{"formula": "Cu2GaAlO4", "sg": "P-3m1", "case": "Si substituting for Ga, 1 in 4", "xc": "r2SCAN", "cell parameter a [Å]": 2.882, "c-axis lattice parameter [Å]": 11.50, "average bond length at the dopant site (6 nearest neighbors) [Å]": 1.817, "relative change in volume per atom [%]": -0.942}
{"formula": "Sc3Ir2NiSn3", "sg": "No. 157", "xc": "r2SCAN", "cell parameter a [Å]": 7.494, "c-axis lattice parameter [Å]": 3.354}
{"formula": "L10 VIr", "sg": "P4/mmm", "xc": "PBEsol", "cell parameter a [Å]": 2.718, "c-axis lattice parameter [Å]": 3.641, "experiment": "a = 2.748, c = 3.651 Å (diffraction)"}
{"formula": "HfCoAl5", "sg": "No. 123", "xc": "r2SCAN", "cell parameter a [Å]": 4.080, "c-axis lattice parameter [Å]": 6.622}
{"formula": "2H-CuAlO2", "xc": "r2SCAN", "cell parameter a [Å]": 2.843, "c-axis lattice parameter [Å]": 11.31, "experiment": "a = 2.858, c = 11.293 Å (diffraction)"}
{"formula": "IrNi3Si4", "sg": "No. 146", "case": "Co incorporated on the Ni sublattice (Co_Ni), 1 of 12 replaced", "xc": "r2SCAN", "cell parameter a [Å]": 6.403, "c-axis lattice parameter [Å]": 7.879, "average bond length at the dopant site (13 nearest neighbors) [Å]": 2.583, "relative change in volume per atom [%]": -0.378}
{"formula": "Co5Ni2Ge4", "sg": "P3m1", "case": "Pt substituting for Co (next to 7 Co, 6 Ge and 1 Ni), 1 in 15", "xc": "r2SCAN", "cell parameter a [Å]": 3.969, "c-axis lattice parameter [Å]": 9.919, "average bond length at the dopant site (14 nearest neighbors) [Å]": 2.658, "relative change in volume per atom [%]": 0.813}
{"formula": "Sc2ZrGa2", "sg": "No. 127", "case": "Si incorporated on the Ga sublattice (Si_Ga), 1 of 12 replaced", "xc": "r2SCAN", "cell parameter a [Å]": 7.599, "c-axis lattice parameter [Å]": 3.452, "average bond length at the dopant site (11 nearest neighbors) [Å]": 2.956, "relative change in volume per atom [%]": -0.516}